DFT results

## hexagonal AlCdZr4C2 [P-6m2, hexagonal], +1.5% equibiaxial strain in (0001)
DFT (PBE) results
lattice parameter a: 3.371 Å
lattice parameter c: 14.84 Å
volumetric mass density: 6.007 g cm⁻³
nearest-neighbor distance averaged over all atoms: 2.516 Å
shortest bond length from Cd to its first coordination sphere: 3.224 Å
maximum distance from Cd to its first-shell neighbors: 3.371 Å

## TaVO5 [I4mm]
DFT (PBEsol) results
lattice parameter a: 5.091 Å
lattice parameter c: 9.154 Å
volumetric mass density: 4.365 g cm⁻³
nearest-neighbor distance averaged over all atoms: 1.797 Å
shortest bond length from V to its first coordination sphere: 1.753 Å
maximum distance from V to its first-shell neighbors: 1.799 Å

## rhombohedral ordered Ge0.5Sn0.5S0.5Se0.5 [R3m, rhombohedral], -2% equibiaxial strain in (0001)
DFT (PBEsol) results
lattice parameter a: 3.897 Å
lattice parameter c: 20.36 Å
volumetric mass density: 5.625 g cm⁻³
nearest-neighbor distance averaged over all atoms: 2.699 Å
shortest bond length from Ge to its first coordination sphere: 2.671 Å
maximum distance from Ge to its first-shell neighbors: 2.824 Å

## trigonal Cd2CaAs2 [P-3m1, trigonal], -0.5% equibiaxial strain in (0001)
DFT (PBE) results
lattice parameter a: 4.429 Å
lattice parameter c: 7.253 Å
volumetric mass density: 5.589 g cm⁻³
nearest-neighbor distance averaged over all atoms: 2.798 Å
shortest bond length from As to its first coordination sphere: 2.730 Å
maximum distance from As to its first-shell neighbors: 3.073 Å
experimental value: unstrained Cd2CaAs2 (CaAl2Si2 type, P-3m1): density 5.74 g/cm³ (X-ray density, X-ray diffraction); unstrained Cd2CaAs2 (P-3m1): a = 4.391, c = 7.184 Å

## hexagonal NiPdSi [P-62m, hexagonal]
DFT (PBE) results
lattice parameter a: 6.154 Å
lattice parameter c: 3.507 Å
volumetric mass density: 8.367 g cm⁻³
nearest-neighbor distance averaged over all atoms: 2.380 Å

## orthorhombic ordered PtGe0.5Si0.5 [Pmc21, orthorhombic], -1.6% strain applied along the [100] axis
DFT (PBEsol) results
lattice parameter a: 3.594 Å
b lattice parameter: 6.066 Å
lattice parameter c: 5.697 Å
volumetric mass density: 13.13 g cm⁻³
nearest-neighbor distance averaged over all atoms: 2.442 Å
shortest bond length from Pt to its first coordination sphere: 2.407 Å

## monoclinic IrPt3Ge2Si2 [Pm, monoclinic], -1.5% equibiaxial strain in (010)
DFT (PBEsol) results
lattice parameter a: 5.505 Å
b lattice parameter: 3.696 Å
lattice parameter c: 5.937 Å
volumetric mass density: 13.46 g cm⁻³
nearest-neighbor distance averaged over all atoms: 2.433 Å
shortest bond length from Ir to its first coordination sphere: 2.393 Å

## trigonal FeCdCuF6 [P-31c, trigonal]
PBE+U results
lattice parameter a: 5.421 Å
lattice parameter c: 9.669 Å

## orthorhombic SnPb2Se3 [Pmmm, orthorhombic]
DFT (PBEsol) results
lattice parameter a: 3.672 Å
b lattice parameter: 7.352 Å
lattice parameter c: 11.03 Å
volumetric mass density: 8.587 g cm⁻³
nearest-neighbor distance averaged over all atoms: 3.159 Å
shortest bond length from Pb to its first coordination sphere: 3.166 Å

## Co3Cu2 [P-3m1], +2.4% uniaxial strain along [0001]
DFT (PBEsol) results
lattice parameter a: 2.459 Å
lattice parameter c: 20.76 Å
volumetric mass density: 9.283 g cm⁻³
nearest-neighbor distance averaged over all atoms: 2.444 Å
shortest bond length from Co to its first coordination sphere: 2.427 Å
maximum distance from Co to its first-shell neighbors: 2.566 Å

## trigonal Ga2NP [P3m1, trigonal], +3% equibiaxial strain in (0001)
DFT (PBE) results
lattice parameter a: 3.661 Å
lattice parameter c: 5.827 Å
volumetric mass density: 4.527 g cm⁻³
nearest-neighbor distance averaged over all atoms: 2.112 Å
shortest bond length from N to its first coordination sphere: 1.979 Å
maximum distance from N to its first-shell neighbors: 2.182 Å

## AlCu [P4/mmm], -1.5% uniaxial strain along [110]
DFT (PBEsol) results
lattice parameter a: 2.763 Å
lattice parameter c: 3.411 Å
volumetric mass density: 5.772 g cm⁻³
nearest-neighbor distance averaged over all atoms: 2.587 Å
shortest bond length from Al to its first coordination sphere: 2.587 Å
maximum distance from Al to its first-shell neighbors: 2.763 Å
experimental value: unstrained AlCu (body-centered orthorhombic): density 5.13 g/cm³

## orthorhombic NiPdSi2 [Pmn21, orthorhombic]
DFT-LDA results
lattice parameter a: 3.390 Å
b lattice parameter: 5.328 Å
lattice parameter c: 5.773 Å
volumetric mass density: 7.047 g cm⁻³
nearest-neighbor distance averaged over all atoms: 2.319 Å
shortest bond length from Pd to its first coordination sphere: 2.317 Å

## tetragonal Co6WTa [P4/mmm, tetragonal], +0.8% equibiaxial strain in (001)
r2SCAN meta-GGA results
lattice parameter a: 3.610 Å
lattice parameter c: 7.108 Å
volumetric mass density: 12.88 g cm⁻³
nearest-neighbor distance averaged over all atoms: 2.515 Å
shortest bond length from W to its first coordination sphere: 2.503 Å
maximum distance from W to its first-shell neighbors: 2.552 Å

## rhombohedral Al2CuCo2 [R-3m, rhombohedral], -2.4% equibiaxial strain in (0001)
DFT (PBE) results
lattice parameter a: 2.620 Å
lattice parameter c: 31.14 Å
volumetric mass density: 6.336 g cm⁻³
nearest-neighbor distance averaged over all atoms: 2.479 Å
maximum distance from Co to its first-shell neighbors: 2.620 Å

## tetragonal ScLi [P4/nmm, tetragonal], P4/nmm-ordered, unlike-pair fraction 17%
DFT (PBEsol) results
lattice parameter a: 3.164 Å
lattice parameter c: 17.58 Å
volumetric mass density: 1.959 g cm⁻³
nearest-neighbor distance averaged over all atoms: 3.085 Å

## cubic double perovskite BYNO
DFT (PBEsol) results
lattice parameter a: 8.406 Å
volumetric mass density: 6.178 g cm⁻³
nearest-neighbor distance averaged over all atoms: 2.208 Å
experimental value: a = 8.432 Å (diffraction), density 6.11 g/cm³

## rhombohedral MoTeSe [R3m, rhombohedral]
PBE+D3(BJ) results
lattice parameter a: 3.388 Å
lattice parameter c: 19.59 Å
volumetric mass density: 7.739 g cm⁻³
nearest-neighbor distance averaged over all atoms: 2.593 Å
shortest bond length from Se to its first coordination sphere: 2.536 Å
maximum distance from Se to its first-shell neighbors: 2.536 Å

## hexagonal ordered In0.5Ga0.5Te [P-6m2, hexagonal]
PBE+D3(BJ) results
lattice parameter a: 4.191 Å
lattice parameter c: 17.15 Å
volumetric mass density: 5.599 g cm⁻³
nearest-neighbor distance averaged over all atoms: 2.694 Å

## AlB2-type VB2 [P6/mmm], -3% biaxial strain in the (0001) plane
DFT (PBE) results
lattice parameter a: 2.907 Å
lattice parameter c: 3.080 Å
volumetric mass density: 5.346 g cm⁻³
nearest-neighbor distance averaged over all atoms: 1.878 Å
shortest bond length from B to its first coordination sphere: 1.678 Å
maximum distance from B to its first-shell neighbors: 1.678 Å
experimental value: unstrained VB2 (P6/mmm): a = 2.998, c = 3.056 Å (295 K, diffraction); unstrained VB2 (hexagonal, P6/mmm): density 5.1 g/cm³ (theoretical density)

## monoclinic ordered Ba0.5Ca0.5Cd2Sb2 [P2/m, monoclinic]
DFT (PBE) results
lattice parameter a: 7.916 Å
b lattice parameter: 4.807 Å
lattice parameter c: 8.271 Å
volumetric mass density: 5.879 g cm⁻³
nearest-neighbor distance averaged over all atoms: 3.000 Å
β (conventional cell): 90.24 °

## rhombohedral BiLiBr4 [R-3m, rhombohedral]
PBE+D3(BJ) results
lattice parameter a: 4.199 Å
lattice parameter c: 32.32 Å
volumetric mass density: 5.404 g cm⁻³
nearest-neighbor distance averaged over all atoms: 2.877 Å

## Eu2Cu3As4 [Ibam]
PBE+U results
lattice parameter a: 10.22 Å
b lattice parameter: 12.03 Å
lattice parameter c: 5.958 Å

## rhombohedral magnesium silicon nitride [R-3m, rhombohedral]
DFT (PBE) results
lattice parameter a: 2.849 Å
lattice parameter c: 14.67 Å
volumetric mass density: 3.884 g cm⁻³
nearest-neighbor distance averaged over all atoms: 1.998 Å
experimental value: a = 2.838, c = 14.558 Å (powder); MgSiN2 (Pna21): density 3140 kg/m³ (ceramic, 300 K)

## orthorhombic Al5Ti3 [Pmmm, orthorhombic], -1.5% equibiaxial strain in (001)
r2SCAN meta-GGA results
lattice parameter a: 3.843 Å
b lattice parameter: 3.960 Å
lattice parameter c: 8.152 Å
volumetric mass density: 3.729 g cm⁻³
nearest-neighbor distance averaged over all atoms: 2.740 Å
shortest bond length from Ti to its first coordination sphere: 2.711 Å

## orthorhombic Sn2Ni2Cu3Ag [Amm2, orthorhombic], -1.5% equibiaxial strain in (010)
DFT (PBE) results
lattice parameter a: 4.325 Å
b lattice parameter: 5.816 Å
lattice parameter c: 9.324 Å
volumetric mass density: 9.252 g cm⁻³
nearest-neighbor distance averaged over all atoms: 2.626 Å
shortest bond length from Sn to its first coordination sphere: 2.651 Å

## monoclinic AlGa2P3 [Cc, monoclinic], +2.25% strain applied along the [001] axis
DFT (PBEsol) results
lattice parameter a: 6.685 Å
b lattice parameter: 11.48 Å
lattice parameter c: 6.823 Å
volumetric mass density: 3.509 g cm⁻³
nearest-neighbor distance averaged over all atoms: 2.360 Å
shortest bond length from P to its first coordination sphere: 2.359 Å

## hexagonal BiAu2 [P63/mmc, hexagonal], under 1 GPa
DFT (PBEsol) results
lattice parameter a: 5.047 Å
lattice parameter c: 5.745 Å
volumetric mass density: 15.80 g cm⁻³
nearest-neighbor distance averaged over all atoms: 2.873 Å
shortest bond length from Au to its first coordination sphere: 2.873 Å
maximum distance from Au to its first-shell neighbors: 3.249 Å
experimental value: BiAu2 (maldonite (Cu2Mg type), Fd-3m) at ambient pressure: density 15.891 g/cm³ (298 K, X-ray diffraction)

## Ni6Al7In2 [R3], -2.4% uniaxial strain along [1-100]
DFT (PBE) results
lattice parameter a: 7.001 Å
lattice parameter c: 15.29 Å
volumetric mass density: 5.821 g cm⁻³
nearest-neighbor distance averaged over all atoms: 2.453 Å
shortest bond length from Ni to its first coordination sphere: 2.418 Å
maximum distance from Ni to its first-shell neighbors: 2.866 Å

## rhombohedral ordered SnS0.5Se0.5 [R-3m, rhombohedral], under 2 GPa
DFT (PBE) results
lattice parameter a: 4.164 Å
lattice parameter c: 20.36 Å
volumetric mass density: 5.678 g cm⁻³
nearest-neighbor distance averaged over all atoms: 2.923 Å
⟨d⟩ from the Sn site to its 6 NNs: 2.943 Å

## orthorhombic NbTa2PS10 [Pmm2, orthorhombic], under 1 GPa
DFT (PBEsol) results
remark: doubtful: the cell's symmetry or starting geometry may have kept it from a lower structure
lattice parameter a: 4.509 Å
b lattice parameter: 8.544 Å
lattice parameter c: 7.690 Å
volumetric mass density: 4.520 g cm⁻³
nearest-neighbor distance averaged over all atoms: 2.278 Å
shortest bond length from Ta to its first coordination sphere: 2.240 Å

## Ti2NbVO8 [Pmmm], -1% biaxial strain in the (100) plane
DFT (PBEsol) results
lattice parameter a: 2.970 Å
b lattice parameter: 6.467 Å
lattice parameter c: 6.530 Å
volumetric mass density: 4.866 g cm⁻³
nearest-neighbor distance averaged over all atoms: 1.958 Å
shortest bond length from O to its first coordination sphere: 1.952 Å